Calculated properties

* NiCoSi2 (Pmc21): PET-OMat-S (machine-learned potential) cell volume per atom 11.9 Å³ per atom
* Sn2Ag3Co3 (R3m), antiferromagnetic order between adjacent (10-10) planes: PBE cell volume per atom 16.3 Å³ per atom
* Nb2TiVO8 (Pmmm), -1.5% biaxial strain in the (001) plane: PBEsol cell volume per atom 10.7 Å³ per atom
* Ga4SeS3 (P3m1), at p = 4 GPa: PET-OMat-S+D3(BJ) (machine-learned potential) cell volume per atom 20.3 Å³ per atom
* ZnMgTe2 (P3m1), (0001) plane strained biaxially by +2%: PET-OMat-S (machine-learned potential) cell volume per atom 33.0 Å³ per atom
* Cu3MnNi4 (I4/mmm), (001) plane strained biaxially by +1.5%: PBE cell volume per atom 11.6 Å³ per atom
* RuPbO3 (R3m): MACE-MPA-0 (machine-learned potential) (remark: not the ground state) cell volume per atom 13.0 Å³ per atom
* SnKAsCl2 (P-6m2): PBE cell volume per atom 33.4 Å³ per atom
* Co4GeSi3 (R3), (0001) plane strained biaxially by -2.25%: PET-OMAD-S (machine-learned potential) cell volume per atom 10.6 Å³ per atom
* Ti2NbVSi4 (Pmmm), -1.5% biaxial strain in the (001) plane: PBEsol cell volume per atom 14.0 Å³ per atom
* Ag3LiSn2H4 (C2): PBEsol cell volume per atom 14.1 Å³ per atom
* rocksalt GeSe, at p = 2 GPa: PBEsol cell volume per atom 20.8 Å³ per atom; vs lab value: GeSe (Pnma) at ambient pressure: volume 22.91 Å³/atom (diffraction)
* Pb5Si3C2 (Cm): r2SCAN cell volume per atom 23.7 Å³ per atom
* PtRu9 (P-6m2), at p = 4.5 GPa: GFN1-xTB (tight binding) cell volume per atom 14.2 Å³ per atom
* CsCl-type AlRu: SCAN cell volume per atom 13.0 Å³ per atom; vs lab value: volume 13.39 Å³/atom (diffraction)
* half-Heusler CoTiSb: PBEsol cell volume per atom 16.4 Å³ per atom
* TiRuIrAl (P4mm): r2SCAN cell volume per atom 14.0 Å³ per atom
* Ni3CoGeSi3 (Pm), (001) plane strained biaxially by +2.4%: LDA cell volume per atom 12.1 Å³ per atom
* TaWMo2Si8 (Cmm2), at 6 GPa: r2SCAN+rVV10 cell volume per atom 13.3 Å³ per atom
* Cu3Ni (Pmm2): PBEsol cell volume per atom 11.1 Å³ per atom
* ZnCdMgS3 (P3m1): PBE+D3 cell volume per atom 22.4 Å³ per atom
* ZrHfGe2O8 (I-4), under uniaxial strain of +1% in the [110] direction: PET-MAD-S 1.6 (machine-learned potential) cell volume per atom 10.4 Å³ per atom
* SnTiPb2O6 (I4mm), under uniaxial strain of -2% in the [100] direction: PBEsol cell volume per atom 12.8 Å³ per atom
* GeSnO4 (P63mc): SevenNet-0+D3(BJ) (machine-learned potential) cell volume per atom 25.0 Å³ per atom